First-principles data

With DFT (r2SCAN), we obtain for IrRuTiMg (space group #216) ((111) in-plane biaxial strain of -2%) a lowest ω_opt(Γ) (< 0 if imaginary) of 167.1 cm⁻¹.
With EAM (force field), we obtain for Ta4Co3 (space group P6/mmm) a lowest ω_opt(Γ) (< 0 if imaginary) of 74.39 cm⁻¹.
With SevenNet-0 (machine-learned potential), we obtain for Sc₄Ba₃O₉ (space group #166) a V/N of 15 Å³ per atom.
Calculations on Zn₂CdMg (space group #65) with DFT (PBEsol) (remark: doubtful) yield a mean Fermi velocity ⟨vF⟩ of 11.24 10⁵ m/s.
Calculations on ZnAg₃La₄ (space group #123) with hybrid DFT (HSE06) yield a DOS near EF (about ±0.2 eV) of 0.835 states/eV per atom.
Calculations on Au₂Fe₃MnC₂ (space group #6) with r2SCAN+rVV10 (remark: doubtful: it includes the strain energy of another functional's geometry) yield a ΔEf of 0.1 eV atom⁻¹.
With hybrid DFT (HSE06), we obtain for YTlTe2 (space group R-3m) a computed band-gap energy of 1.2 eV.
With DFT (PBEsol), we obtain for Y2SiMoO8 (space group I-4) (remark: doubtful: the cell is unstable against strain in DFT) a C11 of 239.8 GPa, a C12 of 173.9 GPa, a C13 of 99.24 GPa, a C33 of 240.6 GPa and a C44 of 14.88 GPa.
With DFT (PBEsol), we obtain for PbSn3Te4 (space group Cmmm) a V/N of 32 Å³ per atom.
With hybrid DFT (HSE06), we obtain for AlGa₄N₅ (space group #119) a computed min. direct gap of 3.457 eV. Experiment gives Al0.2Ga0.8N (alloy, P63mc) a band gap of 3.81 eV (film, photoluminescence peak).
Calculations on thallium(I) hexafluorophosphate (space group #148) with hybrid DFT (HSE06) yield a computed band-gap energy of 7.5 eV.
Calculations on Ni2In3 (space group P-3m1) (+0.8% uniaxial strain along [11-20]) with MACE-MPA-0 (machine-learned potential) yield a V/N of 18 Å³ per atom. As measured, unstrained Ni2In3 (P-3m1) has a volume of 17.65 Å³/atom (diffraction).